Computed values

PBE+U gives half-Heusler NiMnSb a Mn spin moment of 4.33 μ_B and a Ni spin moment of 0.01 μ_B. In the lab, it shows an ordered moment of 3.85 μB (half-Heusler, for Mn, spin moment only, XMCD sum rules) and an ordered moment of 0.19 μB (for Ni, at 15 K, by polarised neutron scattering).
AM05 predicts that HfMo2 in Fd-3m has a unit-cell parameter a of 7.482 Å. Measurements on HfMo2 (Fd-3m) find a = 7.555 Å (diffraction).
BEEF-vdW predicts that AgIO3 in Pca21 (remark: it relaxed far from the starting structure) has a volume of 17.5 Å^3/atom. As measured, it has a volume of 15.94 Å³/atom (diffraction).
LAK gives rhombohedral lanthanum aluminate a unit-cell parameter a of 5.406 Å and a unit-cell edge length c of 13.217 Å. In experiments on LaAlO3 (R-3c), a = 3.793 Å (perovskite, pseudocubic lattice parameter).